cubic ZrCaF6 (space group Fm-3m) by PET-MAD-S 1.6 (machine-learned potential) (remark: without LO-TO splitting) -> highest phonon wavenumber at q = 0 (without LO–TO splitting) 620 cm⁻¹ [experiment: highest zone-centre phonon = 637 cm⁻¹ (powder, 295 K, micro-Raman)]
CdLuCsBr6 (space group P312) by PBEsol -> volume 39.0 Å3/atom